{"formula": "SrCa4O5", "sg": "R-3m", "xc": "DFT-HSE06", "formation energy from the elements [eV atom⁻¹]": -2.9}
{"formula": "Pr2IrZn", "sg": "P21/m", "xc": "DFT-r2SCAN", "formation energy from the elements [eV atom⁻¹]": -0.6}
{"formula": "MnCo3Ga4", "sg": "I4/mmm", "xc": "DFT-r2SCAN", "formation energy from the elements [eV atom⁻¹]": -0.1}
{"formula": "Cr6O11", "sg": "P-1", "xc": "r2SCAN+U", "formation energy from the elements [eV atom⁻¹]": -2.2}
{"formula": "SrMnTeO6", "sg": "P312", "xc": "DFT-r2SCAN", "formation energy from the elements [eV atom⁻¹]": -2.0}
{"formula": "SrTh2Te5", "sg": "I4/mcm", "xc": "r2SCAN+rVV10", "formation energy from the elements [eV atom⁻¹]": -1.5}
{"formula": "Ca2LaCu6", "sg": "Imma", "xc": "DFT-r2SCAN", "formation energy from the elements [eV atom⁻¹]": -0.1}
{"formula": "Ba2InSbSe5", "sg": "Cmc21", "xc": "DFT-HSE06", "formation energy from the elements [eV atom⁻¹]": -1.3}
{"formula": "PrRe4Si2", "sg": "Cmmm", "xc": "DFT-r2SCAN", "formation energy from the elements [eV atom⁻¹]": -0.5}
{"formula": "SnB4S7", "sg": "Pmn21", "xc": "r2SCAN+rVV10", "formation energy from the elements [eV atom⁻¹]": -0.5}
{"formula": "Mg4As2O9", "sg": "P-3c1", "xc": "DFT-HSE06", "formation energy from the elements [eV atom⁻¹]": -2.1}
{"formula": "Tb2Rh4In3", "sg": "Cmce", "xc": "DFT-r2SCAN", "formation energy from the elements [eV atom⁻¹]": -0.7}
{"formula": "MgCoNi", "sg": "Amm2", "xc": "DFT-r2SCAN", "formation energy from the elements [eV atom⁻¹]": -0.1}
{"formula": "Rb3TlBe2F8", "sg": "P-3m1", "xc": "r2SCAN0", "formation energy from the elements [eV atom⁻¹]": -3.2}
{"formula": "Ba4P2O", "sg": "Cmce", "xc": "r2SCAN+rVV10", "formation energy from the elements [eV atom⁻¹]": -1.7}
{"formula": "Ge5Te6", "sg": "C2/m", "xc": "r2SCAN+D4", "formation energy from the elements [eV atom⁻¹]": 0.0}
{"formula": "Sc2O3", "sg": "R-3c", "xc": "DFT-r2SCAN", "formation energy from the elements [eV atom⁻¹]": -3.8, "experimental value": "Sc2O3 (cubic, Ia-3): formation enthalpy -1909 kJ/mol"}
{"formula": "In4Sb2S9", "sg": "P-3c1", "xc": "DFT-r2SCAN", "formation energy from the elements [eV atom⁻¹]": -0.5}
{"formula": "thorite (thorium orthosilicate)", "xc": "DFT-HSE06", "formation energy from the elements [eV atom⁻¹]": -3.5, "experimental value": "formation enthalpy -2144 kJ/mol (powder, 298 K, oxide melt solution calorimetry)"}
{"formula": "LuMn6AlGe5", "sg": "P-6m2", "xc": "DFT-r2SCAN", "formation energy from the elements [eV atom⁻¹]": -0.3}
{"formula": "Cu4GeO4", "sg": "P42/n", "xc": "DFT-r2SCAN", "formation energy from the elements [eV atom⁻¹]": -0.9}
{"formula": "Ca10(PO4)6S", "sg": "P-3", "xc": "DFT-r2SCAN", "formation energy from the elements [eV atom⁻¹]": -3.1}
{"formula": "Sr2CuN2", "sg": "I4/mmm", "xc": "DFT-r2SCAN", "formation energy from the elements [eV atom⁻¹]": -0.6}
{"formula": "ScTi4N5", "sg": "Immm", "xc": "DFT-r2SCAN", "formation energy from the elements [eV atom⁻¹]": -2.0}